Calculated properties

PBEsol gives RuPtCuAl [F-43m, cubic] (remark: without LO-TO splitting) a maximum zone-center phonon frequency (no LO-TO splitting) of 310 cm-1. SevenNet-0 (machine-learned potential) predicts that GdOCl (gadolinium oxychloride) [P4/nmm, tetragonal] (remark: without LO-TO splitting) has a maximum zone-center phonon frequency (no LO-TO splitting) of 563 cm-1. HISS predicts that NbW3 [P4/mmm, tetragonal] (remark: without LO-TO splitting) has a maximum zone-center phonon frequency (no LO-TO splitting) of 279 cm-1. PBEsol predicts that Fe3Cu [P63/mmc, hexagonal] (remark: without LO-TO splitting) has a maximum zone-center phonon frequency (no LO-TO splitting) of 319 cm-1. PBEsol predicts that TaHfWMo [F-43m] (remark: without LO-TO splitting) has a maximum zone-center phonon frequency (no LO-TO splitting) of 198 cm-1. PBEsol gives FeCo2PdN [P4/mmm, tetragonal] (sheared by +2.25% between the [110] and [001] axes) (remark: without LO-TO splitting) a maximum zone-center phonon frequency (no LO-TO splitting) of 618 cm-1. PET-OMAD-S+D3(BJ) (machine-learned potential) predicts that CTe2 (carbon ditelluride) [R-3c, rhombohedral] (remark: without LO-TO splitting) has a maximum zone-center phonon frequency (no LO-TO splitting) of 1009 cm-1. SOGGA11 predicts that wurtzite boron phosphide (uniaxial ε_[0001] = -3.6%, ε_⊥ = 0) (remark: without LO-TO splitting) has a maximum zone-center phonon frequency (no LO-TO splitting) of 848 cm-1. As measured, unstrained BP (zinc blende, F-43m) has a highest zone-centre phonon of 794 cm⁻¹ (300 K, Raman scattering). PET-OMAD-S (machine-learned potential) gives Mo5Nb3 [P4/mmm, tetragonal] (remark: without LO-TO splitting) a maximum zone-center phonon frequency (no LO-TO splitting) of 254 cm-1. LC-ωPBE gives ZnMoO4 (zinc molybdate) [P2/c, monoclinic] (remark: without LO-TO splitting) a maximum zone-center phonon frequency (no LO-TO splitting) of 966 cm-1. In experiments on it, the highest zone-centre phonon is 878 cm⁻¹ (powder, FT-Raman). HISS gives ordered ZrIn0.5Al0.5 [P4/mmm, tetragonal] (remark: without LO-TO splitting) a maximum zone-center phonon frequency (no LO-TO splitting) of 309 cm-1. PBEsol gives SrFe2PAs [I4mm] (remark: without LO-TO splitting) a maximum zone-center phonon frequency (no LO-TO splitting) of 422 cm-1. r2SCAN predicts that VWAuPt [Pmmm, orthorhombic] (remark: without LO-TO splitting) has a maximum zone-center phonon frequency (no LO-TO splitting) of 219 cm-1. PBEsol predicts that HgMg3S2Te2 [P3m1, trigonal] (remark: without LO-TO splitting) has a maximum zone-center phonon frequency (no LO-TO splitting) of 357 cm-1. EAM (force field) predicts that TaMo8 [I4/mmm] (+2.25% shear strain between [001] and [100]) (remark: without LO-TO splitting) has a maximum zone-center phonon frequency (no LO-TO splitting) of 253 cm-1. MACE-MPA-0 (machine-learned potential) predicts that Al3Pt [Pm-3m, cubic] (remark: without LO-TO splitting) has a maximum zone-center phonon frequency (no LO-TO splitting) of 320 cm-1. rVV10 gives Sb2Se2Te [R3m, rhombohedral] (uniaxial ε_[0001] = -3%, ε_⊥ = 0) (remark: without LO-TO splitting) a maximum zone-center phonon frequency (no LO-TO splitting) of 179 cm-1. r2SCAN predicts that TaNbPd3 [Cmcm, orthorhombic] (remark: without LO-TO splitting) has a maximum zone-center phonon frequency (no LO-TO splitting) of 228 cm-1. PET-MAD-S 1.6 (machine-learned potential) gives Au2AgZn [P4/mmm] (at 9 GPa) (remark: without LO-TO splitting) a maximum zone-center phonon frequency (no LO-TO splitting) of 198 cm-1. PBEsol predicts that In3Ga2AlP6 [Pmm2, orthorhombic] (remark: without LO-TO splitting) has a maximum zone-center phonon frequency (no LO-TO splitting) of 427 cm-1. HSE06 gives B2NP [P3m1, trigonal] (+1% isotropic strain within the (10-10) plane) (remark: without LO-TO splitting) a maximum zone-center phonon frequency (no LO-TO splitting) of 985 cm-1. PBEsol gives Sc2O3 (scandium(III) oxide) [C2/m, monoclinic] (with the lattice vectors of Ga2O3) (remark: doubtful: a control may not isolate what it is meant to, or may not be quite as described; without LO-TO splitting) a maximum zone-center phonon frequency (no LO-TO splitting) of 766 cm-1. Experimentally, unstrained Sc2O3 (Ia-3) has a highest zone-centre phonon of 669 cm⁻¹ (powder, Raman). BEEF-vdW gives ordered Hg0.6Zn0.4Te [I-4m2, tetragonal] (+2.4% axial strain in the [001] direction) (remark: doubtful: the differences between the cells may be largely numerical noise or rounding; without LO-TO splitting) a maximum zone-center phonon frequency (no LO-TO splitting) of 168 cm-1. r2SCAN gives FeV [Pm-3m] (-2% biaxial strain in the (001) plane) (remark: doubtful; without LO-TO splitting) a maximum zone-center phonon frequency (no LO-TO splitting) of 216 cm-1.